First-principles data

Compound & Space group & Case & Functional & Remark & Result & experimental value \\
\hline
ZrTiN$_2$ & R$\bar{3}$m, no. 166 & +1.6% (0001) biaxial strain & PBE & - & density of states within about 0.2 eV of the Fermi energy 0.393 states/eV per atom; strain energy E$_s$ 7.431 meV/atom; average in-plane stress (tensile positive) 6.939 GPa & - \\
Pd2Ni3 & C2/m & spins ferromagnetic & WC & - & average volume per atom 12.2 Å³/atom & - \\
HfSnTe4 & P-4m2 & - & LAK & - & density of states within about 0.2 eV of the Fermi energy 0.393 states/eV per atom & - \\
4H-Ge & - & - & PBEsol & - & average volume per atom 22.8 Å³/atom & Ge (Fd-3m): volume = 22.64 Å³/atom (298 K, diffraction) \\
Ba$_2$ZrTaO$_6$ & P4/mmm, no. 123 & - & PBEsol & - & single-crystal elastic constant C33 351.0 GPa; single-crystal elastic constant C44 81.59 GPa; ν (Hill average) 0.263; longitudinal wave velocity of the polycrystalline aggregate 6.407 km s⁻¹; polycrystalline shear wave velocity 3.635 km s⁻¹; elastic-constant Debye temperature T$_D$ 498.1 K & - \\
Al$_2$PAs & R3m, no. 160 & -0.5% (0001) biaxial strain & HSE06@PBE & - & calculated lowest direct band-gap energy E$_{dir}$ 2.984 eV & - \\
TiO2-II & Pbcn & - & HSE06 & - & calculated lowest direct band-gap energy E$_{dir}$ 4.156 eV & TiO2 (anatase, I41/amd): smallest direct gap = 3.98 eV (experiment quoted from earlier work) \\
Ga$_2$SeS & - & isolated sheet & r²SCAN & doubtful & ionization potential (IP) 6.16 eV & - \\
beta-Si$_3$N$_4$ & - & ε_[11$\bar{2}$0] = +4.5%, uniaxial & PBE & doubtful & strain energy E$_s$ 20.92 meV/atom & - \\
L12 Pt$_3$Fe & Pm$\bar{3}$m, no. 221 & - & SCAN & not the ground state & density of states within about 0.2 eV of the Fermi energy 0.796 states/eV per atom; Fermi velocity averaged over the Fermi surface 4.186 10⁵ m/s; degree of spin polarisation around E$_F$ -15.93 %; highest spin moment of any atom 3.570 Bohr magnetons & ordered moment = 3.3 μB (for Fe) \\
In$_2$GaTe$_2$S$_2$ & Pm, no. 6 & ε_[100] = +3%, uniaxial & PBE+D3(BJ) & - & average volume per atom 28.7 Å³/atom & - \\
PtInAl & F$\bar{4}$3m, no. 216 & - & PBE & - & enthalpy of formation -0.59 eV/atom & - \\